Computed values

Compound  Symmetry  expt.  Method  Result
orthorhombic germanium dioxide (GeO2)  Ama2  GeO2 (P42/mnm): volume = 9.23 Å³/atom (diffraction)  PET-OMAD-S (machine-learned potential)  volume 16.4 A^3/atom
cubic Mo3Zn  Pm-3n  -  GGA-PBEsol  dimensionless electron–phonon coupling λel-ph 0.629; conduction-electron mean free path at 300 K 2.167 nm
orthorhombic Ti5Ir  Cmmm  -  r²SCAN+rVV10  average DOS within approximately ±0.2 eV of the Fermi level 1.220 states/eV per atom
monoclinic KNa2Sc3Se6  Cm  -  PET-OMat-S (machine-learned potential)  E_form -1.56 eV/atom